Calculated properties

Formula & Space group & Functional & Cell volume per atom [Å3/atom] & expt. \\
\hline
perovskite calcium metastannate & - & r²SCAN+rVV10 & 12.3 & volume 12.42 Å³/atom (diffraction) \\
rhombohedral ordered In0.5Al0.5O & R-3m & HSE06 & 11.7 & - \\
Hg2Cd2ZnTe5 & C2 & r²SCAN & 33.9 & - \\
monoclinic Ag2SSe3SiZn & Cm & r²SCAN & 23.2 & - \\
CaLaIn & P63/mmc & r²SCAN & 32.2 & - \\
orthorhombic BaS3Te & Pnma & r²SCAN & 29.1 & - \\
orthorhombic Pd6Si & Cmcm & r²SCAN & 14.8 & - \\
Zr2O & P312 & PBEsol & 15.6 & - \\
monoclinic F2OSn2 & C2/m & r²SCAN+rVV10 & 18.0 & volume 18.87 Å³/atom (diffraction) \\
cubic BIr6Ti2 & Fm-3m & r²SCAN & 13.7 & - \\
orthorhombic ordered As2Te1.5S1.5 & Pmc2_1 & r²SCAN+rVV10 & 25.4 & - \\
trigonal BaBi2O6 & P-31m & r²SCAN & 17.5 & - \\
tetragonal ordered Ta2Se0.5S0.5 & P4mm & rev-vdW-DF2 & 17.9 & - \\
Co6AlGe & P4/mmm & PBEsol & 11.0 & - \\
orthorhombic C2PbZr4 & Cmcm & r²SCAN & 17.6 & - \\
orthorhombic B6Fe5 & Cmmm & r²SCAN+rVV10 & 7.8 & - \\